First-principles data

MPB, on r2SCAN with the gap of HSE06 predicts that ThSeS (space group F-43m, cubic) has a shortest anomalous-dispersion wavelength λ_min of a waveguide of 694 nm. r²SCAN predicts that demicheleite-(I) (bismuth sulfoiodide) (space group Pnma, orthorhombic) has a magnetic moment of 0.0 Bohr magnetons per atom. r²SCAN predicts that TiMoC2 (space group P63/mmc, hexagonal) has a calculated density of 6.91 g/cm^3, an E_coh of 7.01 eV per atom and a D(EF) of 0.081 per eV per atom. r²SCAN gives CaGd2ThAs4 (space group I4/mmm) a rigidity modulus of 50 GPa and a modulus of elasticity of 122 GPa. r²SCAN predicts that Cu7AuAl16 (space group Fm-3m, cubic) has a rigidity modulus of 58 GPa and a modulus of elasticity of 147 GPa. Boltzmann equation in PET-MAD, on a structure that the potential relaxed and DFT didn't predicts that molybdenum trioxide (space group I4/m, tetragonal) (temperature: 300) has a direction-averaged lattice thermal conductivity at 300 K from the phonon BTE with a machine-learning interatomic potential of 4.13 W/mK, a phonon thermal conductivity in the direction of highest conductivity at 300 K from Boltzmann transport calculations with an ML potential of 7.91 W/mK, a smallest principal value of the MLIP-based BTE lattice thermal conductivity tensor at 300 K of 2.24 W/mK, a κL anisotropy (max/min) at 300 K from the phonon BTE with an ML potential of 3.53, an average lattice thermal conductivity without isotope scattering at 300 K from the Boltzmann transport equation with a machine-learned interatomic potential of 4.17 W/mK and a MLIP-predicted mean relative line width of the phonon modes at 300 K from the Peierls-Boltzmann equation of 2.19 %. r2SCAN+rVV10 gives magnesium telluride (space group P6422, hexagonal) a V/N of 30 Å³ per atom. When MgTe (P63mc) is measured, the volume is 32.42 Å³/atom (diffraction). r²SCAN gives Li2Cd3GeTe3Se3 (space group P1, triclinic) a compression modulus of 31 GPa. HSE06 predicts that Ba2MgSb2O8 (space group C2/m) has a calculated smallest direct gap of 3.99 eV. r²SCAN predicts that BeIr2Se4 (space group Fd-3m) has a magnetic moment of 0.0 Bohr magnetons per atom. HSE06 predicts that Cd4TeSe3 (space group Pmm2, orthorhombic) has a calculated VBM–CBM gap of 1.3 eV. r²SCAN predicts that Ga4GeO4 (space group I-4, tetragonal) has a magnetic moment of 0.0 Bohr magnetons per atom.